At the r2SCAN level, Nb54F in P-4m2 (no spin) shows an atomic volume of 17.9 Å^3/atom.
According to PBE0, Ba4CaMgSi8B4O28 in Cm has an atomic volume of 13.1 Å^3/atom.
According to r2SCAN, Sc3CP in Cmcm has an atomic volume of 16.6 Å^3/atom.
According to r2SCANh, Ag16Zn8Si8Se31S in P1 has an atomic volume of 24.0 Å^3/atom.
According to r2SCAN, ZrFe4Si2 in Pnnm has an atomic volume of 13.4 Å^3/atom.
In the lab, NaSi2N3 (Cmc21) shows a volume of 10.59 Å³/atom (293 K, diffraction). According to HSE06, NaSi2N3 in Cmc21 has an atomic volume of 10.5 Å^3/atom.
At the r2SCAN+rVV10 level, Nb3MoSe8 in P63/mmc shows an atomic volume of 21.5 Å^3/atom.
At the r2SCAN level, TaCoOs in P63/mmc shows an atomic volume of 13.8 Å^3/atom.